HSE06 run on Li3BN2 (space group P42/mnm), at 10 GPa finished: volume per atom = 8.2 Å^3/atom [experiment: Li3BN2 (P42/mnm) at ambient pressure: volume = 9.45 Å³/atom (diffraction)]
PBEsol run on ZrTiPt (space group P4/nmm) finished: volume per atom = 17.5 Å^3/atom
PBEsol run on NaAg3ZrSe4 (space group P-43m, cubic), (111) in-plane biaxial strain of -2% finished: volume per atom = 26.5 Å^3/atom
PBEsol run on MoB (space group I4_1/amd, tetragonal), (100) in-plane biaxial strain of +1.6% finished: volume per atom = 10.4 Å^3/atom [experiment: unstrained MoB (I41/amd): volume = 10.23 Å³/atom (diffraction)]
r²SCAN run on BeCd3SeTe3 (space group Cm, monoclinic) finished: volume per atom = 30.2 Å^3/atom
r2SCAN-L run on PdCu4As (space group F-43m, cubic) finished: volume per atom = 13.6 Å^3/atom
PET-OMat-S+D3(BJ) (machine-learned potential) run on LiO2Cl (space group Cmcm, orthorhombic) finished: volume per atom = 13.4 Å^3/atom [experiment: LiO2Cl (P42/ncm): volume = 14.35 Å³/atom (293 K, diffraction)]
rMS-RPBEl run on AlSc4Zr (space group P4/mmm, tetragonal) finished: volume per atom = 23.3 Å^3/atom
HSE06 run on SnGe6C (space group Cm, monoclinic) finished: volume per atom = 20.9 Å^3/atom
mBEEF run on NiAs-type NbS (space group P6_3/mmc, hexagonal), -2% strain applied along the [1-100] axis finished: volume per atom = 15.2 Å^3/atom [experiment: unstrained NbS (P63/mmc): volume = 15.42 Å³/atom (diffraction)]
HISS run on Nb3W2Al (space group P4/mmm, tetragonal) finished: volume per atom = 16.7 Å^3/atom
HSE06 run on Zr3C2 (space group P-3m1, trigonal) finished: volume per atom = 15.5 Å^3/atom